{"formula": "rhombohedral K2TlAsCl6", "sg": "R3", "xc": "GW (G₀W₀@PBEsol)", "calculated width of the largest electronic gap close to E_F [eV]": 3.572, "calculated HOMO-LUMO energy gap ΔE_HL [eV]": 3.572}
{"formula": "HfSn2Pt2S10", "sg": "P3m1", "xc": "HSE", "calculated width of the largest electronic gap close to E_F [eV]": 1.004, "calculated HOMO-LUMO energy gap ΔE_HL [eV]": 1.004}
{"formula": "hexagonal Zn2Mo3O8", "sg": "P6_3mc", "observed": "band gap 1.75 eV (polar hexagonal A2Mo3O8 (kamiokite type), single crystal, optical transmittance)", "xc": "HSE", "remark": "doubtful: a label or description may not fit the structure that was computed", "calculated width of the largest electronic gap close to E_F [eV]": 1.730, "calculated HOMO-LUMO energy gap ΔE_HL [eV]": 1.730}
{"formula": "brownmillerite-type Sr2In2O5", "case": "zirconium-for-indium substitution (6-fold site), 1 in 8", "xc": "HSE", "calculated width of the largest electronic gap close to E_F [eV]": 2.981, "calculated HOMO-LUMO energy gap ΔE_HL [eV]": 0.000}
{"formula": "Sn3Ge3Si4", "sg": "Cm", "xc": "B3PW91", "calculated width of the largest electronic gap close to E_F [eV]": 0.970, "calculated HOMO-LUMO energy gap ΔE_HL [eV]": 0.970}
{"formula": "orthorhombic MgGeN2", "sg": "Pna2_1", "case": "bismuth-for-magnesium substitution, 12.5% Bi", "observed": "MgGeN2 (Pna21): band gap 4.28 eV (film, optical transmittance)", "xc": "HISS", "remark": "doubtful", "calculated width of the largest electronic gap close to E_F [eV]": 1.520}
{"formula": "chalcopyrite CuGaS2", "observed": "band gap 2.53 eV", "xc": "mBJ", "calculated width of the largest electronic gap close to E_F [eV]": 1.620, "calculated HOMO-LUMO energy gap ΔE_HL [eV]": 1.620}
{"formula": "alpha-Zn3V2O8", "case": "bismuth-for-vanadium substitution, 1 in 4", "observed": "undoped Zn3V2O8 (Cmce): band gap 2.96 eV (powder, UV-vis absorption edge with integrating sphere)", "xc": "HSE", "calculated width of the largest electronic gap close to E_F [eV]": 2.747, "calculated HOMO-LUMO energy gap ΔE_HL [eV]": 2.747}
{"formula": "monoclinic RbIn5S8", "sg": "C2/m", "case": "selenium-for-sulfur substitution (site 4 of 4), 1 in 16", "xc": "HISS+SOC", "calculated width of the largest electronic gap close to E_F [eV]": 2.700, "calculated HOMO-LUMO energy gap ΔE_HL [eV]": 2.700}
{"formula": "rhombohedral KBr3", "sg": "R-3m", "case": "chlorine-for-bromine substitution (2-fold site), 1 in 24", "xc": "HSE", "calculated width of the largest electronic gap close to E_F [eV]": 3.201, "calculated HOMO-LUMO energy gap ΔE_HL [eV]": 3.201}
{"formula": "Y3Sc3In2N8", "sg": "P2/m", "xc": "HSE", "calculated width of the largest electronic gap close to E_F [eV]": 1.825, "calculated HOMO-LUMO energy gap ΔE_HL [eV]": 1.825}
{"formula": "Cd2GeAs4", "sg": "Pnma", "case": "Ga substituting for As (3-fold site), 1 in 16", "xc": "HSE", "calculated width of the largest electronic gap close to E_F [eV]": 0.621, "calculated HOMO-LUMO energy gap ΔE_HL [eV]": 0.621}
{"formula": "monoclinic AcHO2", "sg": "P2_1", "case": "lutetium-for-actinium substitution, 1 in 8", "xc": "HSE", "calculated width of the largest electronic gap close to E_F [eV]": 4.932, "calculated HOMO-LUMO energy gap ΔE_HL [eV]": 4.932}
{"formula": "rhombohedral CaPtF6", "sg": "R-3", "xc": "HSE", "remark": "doubtful: it relaxed to a cell whose proportions differ from the given one's by over 8%", "calculated width of the largest electronic gap close to E_F [eV]": 5.029, "calculated HOMO-LUMO energy gap ΔE_HL [eV]": 5.029}
{"formula": "LiBaInCl6", "sg": "P312", "case": "Se substituting for Cl, 5.56% Se", "xc": "MVS", "calculated width of the largest electronic gap close to E_F [eV]": 2.103, "calculated HOMO-LUMO energy gap ΔE_HL [eV]": 1.456}
{"formula": "monoclinic As2O3", "sg": "C2", "case": "germanium-for-arsenic substitution, 1 in 12", "observed": "undoped As2O3 (monoclinic, P21/c): band gap 4.0 eV", "xc": "HISS", "remark": "doubtful", "calculated width of the largest electronic gap close to E_F [eV]": 2.499}
{"formula": "tetragonal NbVO5", "sg": "P4/nmm", "case": "neutral vacant vanadium site, 28-atom cell", "xc": "PBEsol+U", "remark": "doubtful", "calculated width of the largest electronic gap close to E_F [eV]": 1.190}
{"formula": "rhombohedral CdIn2GeO6", "sg": "R3", "case": "neutral vacant indium site (site 1 of 2), 40-atom cell", "xc": "HSE", "remark": "doubtful", "calculated width of the largest electronic gap close to E_F [eV]": 1.780}
{"formula": "monoclinic Sn4PtS8Se2", "sg": "Cm", "case": "phosphorus-for-selenium substitution (site 2 of 2), 1 in 4", "xc": "r2SCAN+D3(BJ)", "calculated width of the largest electronic gap close to E_F [eV]": 0.717, "calculated HOMO-LUMO energy gap ΔE_HL [eV]": 0.106}
{"formula": "zircon-type ZrSiO4", "observed": "band gap 6.5 eV (body-centred tetragonal, approximate experimental value)", "xc": "LC-ωPBE", "calculated width of the largest electronic gap close to E_F [eV]": 12.25, "calculated HOMO-LUMO energy gap ΔE_HL [eV]": 12.25}
{"formula": "monoclinic HCrO2", "sg": "Cc", "case": "neutral vacant chromium site, 32-atom cell", "observed": "HCrO2 (phase not stated): optical gap 3.0 eV (n-type inner layer of passive film on Cr, pH 8.5 buffer, photocurrent spectroscopy)", "xc": "HSE", "calculated width of the largest electronic gap close to E_F [eV]": 0.951, "calculated HOMO-LUMO energy gap ΔE_HL [eV]": 0.708, "cell spin magnetic moment [μ_B]": 2, "largest on-site spin moment [μ_B]": 2.531}
{"formula": "Ga4Al2N5P", "sg": "R3", "case": "As substituting for N (site 3 of 3), 1 in 10", "xc": "PBEsol+D3(BJ)", "calculated width of the largest electronic gap close to E_F [eV]": 0.562, "calculated HOMO-LUMO energy gap ΔE_HL [eV]": 0.562}
{"formula": "GaAlNSb", "sg": "Cc", "case": "neutral N vacancy, 40-atom cell", "xc": "HSE", "calculated width of the largest electronic gap close to E_F [eV]": 0.543, "calculated HOMO-LUMO energy gap ΔE_HL [eV]": 0.000}
{"formula": "rhombohedral Ca4IrO6", "sg": "R-3c", "case": "cadmium-for-iridium substitution, 1 in 4", "xc": "HSE", "calculated width of the largest electronic gap close to E_F [eV]": 1.850, "calculated HOMO-LUMO energy gap ΔE_HL [eV]": 0.278, "cell spin magnetic moment [μ_B]": 5, "largest on-site spin moment [μ_B]": 1.202}
{"formula": "monoclinic BaN3Cl", "sg": "P2_1/m", "case": "neutral argon interstitial, 30-atom cell", "xc": "r²SCAN", "calculated width of the largest electronic gap close to E_F [eV]": 4.586, "calculated HOMO-LUMO energy gap ΔE_HL [eV]": 4.586}
{"formula": "orthorhombic CaYCuTe3", "sg": "Cmcm", "case": "zinc-for-copper substitution, 1 in 6", "xc": "HSE", "calculated width of the largest electronic gap close to E_F [eV]": 1.167, "calculated HOMO-LUMO energy gap ΔE_HL [eV]": 0.000}
{"formula": "tetragonal Ga4Al2P3As3", "sg": "P-4m2", "xc": "AM05", "calculated width of the largest electronic gap close to E_F [eV]": 1.225, "calculated HOMO-LUMO energy gap ΔE_HL [eV]": 1.225}
{"formula": "alpha-CaB2H8", "sg": "Fddd", "case": "neutral calcium interstitial, 44-atom cell", "xc": "DD-RSH-CAM", "calculated width of the largest electronic gap close to E_F [eV]": 6.369, "calculated HOMO-LUMO energy gap ΔE_HL [eV]": 0.000, "cell spin magnetic moment [μ_B]": 0.000, "largest on-site spin moment [μ_B]": 0.000}
{"formula": "monoclinic SrB2S4", "sg": "P2/m", "xc": "r²SCAN", "calculated width of the largest electronic gap close to E_F [eV]": 2.726, "calculated HOMO-LUMO energy gap ΔE_HL [eV]": 2.726}
{"formula": "alpha-V2O5", "case": "arsenic-for-vanadium substitution, 1 in 8", "observed": "undoped V2O5 (Pmmn): band gap 2.23 eV", "xc": "HSE", "remark": "doubtful: it relaxed to a cell whose proportions differ from the given one's by over 8%", "calculated width of the largest electronic gap close to E_F [eV]": 2.896, "calculated HOMO-LUMO energy gap ΔE_HL [eV]": 2.896}
{"formula": "powellite (CaMoO4)", "case": "chromium-for-calcium substitution, 1 in 4", "observed": "undoped CaMoO4 (I41/a): band gap 4.76 eV (single crystal, optical absorption edge)", "xc": "evGW0@r2SCAN", "calculated width of the largest electronic gap close to E_F [eV]": 2.979, "calculated HOMO-LUMO energy gap ΔE_HL [eV]": 2.979}
{"formula": "monoclinic In5AlAs6", "sg": "C2", "xc": "HSE", "calculated width of the largest electronic gap close to E_F [eV]": 0.790, "calculated HOMO-LUMO energy gap ΔE_HL [eV]": 0.790}